First-principles data

double perovskite IrZnLa2O6 by DFT-r2SCAN (remark: the magnetic order is undecided) -> site magnetic moment (max.) 0.47 Bohr magnetons, magnetic polarization J 0.09 T, energy change from FM to the most stable non-FM ordering 1 meV per magnetic atom; vs observed: ordered moment 0.87 μB (monoclinic double perovskite, for Ir, 1.8 K, neutron powder diffraction)
GaBe3Fe2 (R-3m) by DFT-r2SCAN -> site magnetic moment (max.) 2.70 Bohr magnetons, magnetic polarization J 0.96 T, magnitude of the spin polarization at the Fermi level 17 %, energy change from FM to the most stable non-FM ordering 124 meV per magnetic atom
MnTe (P63/m) by DFT-PBEsol (remark: the magnetic order is undecided) -> site magnetic moment (max.) 1.18 Bohr magnetons, magnetic polarization J 0.00 T, magnitude of the spin polarization at the Fermi level 0.0 %, energy change from FM to the most stable non-FM ordering -1 meV per magnetic atom; vs observed: MnTe (NiAs type, P63/mmc): ordered moment 5 μB (for Mn)
NiCoSe2 (P-4m2) by DFT-r2SCAN -> site magnetic moment (max.) 1.95 Bohr magnetons, magnetic polarization J 0.00 T, magnitude of the spin polarization at the Fermi level 0.0 %, energy change from FM to the most stable non-FM ordering -58.8 meV per magnetic atom
CuNaRb2Cl6 (P-3m1) by r2SCAN+rVV10 -> site magnetic moment (max.) 0.80 Bohr magnetons, magnetic polarization J 0.00 T, energy change from FM to the most stable non-FM ordering -26.6 meV per magnetic atom
2H-NbS2 (P63/mmc) by r2SCAN+rVV10 -> site magnetic moment (max.) 0.42 Bohr magnetons, magnetic polarization J 0.00 T, energy change from FM to the most stable non-FM ordering -6 meV per magnetic atom
Fe2VO4 (Fd-3m) by DFT-r2SCAN -> site magnetic moment (max.) 3.63 Bohr magnetons, magnetic polarization J 1.10 T, magnitude of the spin polarization at the Fermi level 100 %, energy change from FM to the most stable non-FM ordering -165 meV per magnetic atom; vs observed: saturation moment per atom 0.103 μB (spinel, 4.2 K, at 11 kG, vibrating coil magnetometer)
FeCrB2O6 (R-3) by DFT-r2SCAN -> site magnetic moment (max.) 3.96 Bohr magnetons, magnetic polarization J 0.27 T, energy change from FM to the most stable non-FM ordering -92 meV per magnetic atom
EuIr2P2 (P4/nmm) by DFT-r2SCAN -> site magnetic moment (max.) 6.64 Bohr magnetons, magnetic polarization J 0.00 T, magnitude of the spin polarization at the Fermi level 0.0 %, energy change from FM to the most stable non-FM ordering -16 meV per magnetic atom
Rb4KMnS4 (C2/c) by DFT-PBE -> site magnetic moment (max.) 3.27 Bohr magnetons, magnetic polarization J 0.00 T, energy change from FM to the most stable non-FM ordering -4.1 meV per magnetic atom
Ac2NiTiO6 (R-3) by DFT-r2SCAN -> site magnetic moment (max.) 1.63 Bohr magnetons, magnetic polarization J 0.00 T, energy change from FM to the most stable non-FM ordering -14 meV per magnetic atom
Fe2NaO4 (P-1) by DFT-r2SCAN -> site magnetic moment (max.) 3.85 Bohr magnetons, magnetic polarization J 0.14 T, energy change from FM to the most stable non-FM ordering -116 meV per magnetic atom